wurtzite ZnSe (P63mc) / HSE06 / mean atomic volume: 23.2 Å^3/atom; vs measured: volume = 22.39 Å³/atom (diffraction)
TiFeGe (Pnma) / r2SCAN / mean atomic volume: 14.3 Å^3/atom
HoGaBr6 (P-1) / r2SCAN+rVV10 / mean atomic volume: 33.1 Å^3/atom
B20 RuGe (P213) / r2SCAN / mean atomic volume: 14.3 Å^3/atom
FeNi2Au (Cmcm) / r2SCAN / mean atomic volume: 12.7 Å^3/atom
Ca3Ti3Cu4 (Cmmm) / r2SCAN / mean atomic volume: 21.0 Å^3/atom
ZnMoN2 (R3m) / r2SCAN / mean atomic volume: 10.5 Å^3/atom
Sr4CoFeN4 (P21/m) / r2SCAN / mean atomic volume: 19.0 Å^3/atom
Ag2SiO5 (P-1) / r2SCAN / mean atomic volume: 14.3 Å^3/atom
W2RhZn (Cmme) / r2SCAN / mean atomic volume: 14.8 Å^3/atom
Rh2Sn6Ge (P-3m1) / r2SCAN / mean atomic volume: 24.5 Å^3/atom
BaZnSnSe4 (P31) / r2SCAN / mean atomic volume: 30.8 Å^3/atom
YMnO2(BO3) (P3c1) / r2SCAN+U / mean atomic volume: 10.9 Å^3/atom
Zn2Ti2O5 (Pm) / r2SCAN+U / mean atomic volume: 11.4 Å^3/atom
FeWCl6 (P-31m) / r2SCAN+U+rVV10 / mean atomic volume: 24.5 Å^3/atom
InGa2AlO6 (C2/c) / r2SCAN / mean atomic volume: 11.0 Å^3/atom
Sr3Au2O4 (Pnnm) / r2SCAN / mean atomic volume: 18.5 Å^3/atom
V4O5 (P41) / r2SCAN+U / mean atomic volume: 10.5 Å^3/atom
V4Mn2C3 (P4/mmm) / r2SCAN / mean atomic volume: 10.5 Å^3/atom
Si16C16HCl (P3m1) / r2SCAN / mean atomic volume: 10.7 Å^3/atom
CoGaSb2 (Cm) / r2SCAN+rVV10 / mean atomic volume: 20.7 Å^3/atom
CuGaP (Amm2), spin-restricted / r2SCAN+rVV10 / mean atomic volume: 17.1 Å^3/atom
MgSb5 (C2/m) / r2SCAN+rVV10 / mean atomic volume: 29.7 Å^3/atom
BiMo2O7 (Cmcm) / r2SCAN+rVV10 / mean atomic volume: 13.1 Å^3/atom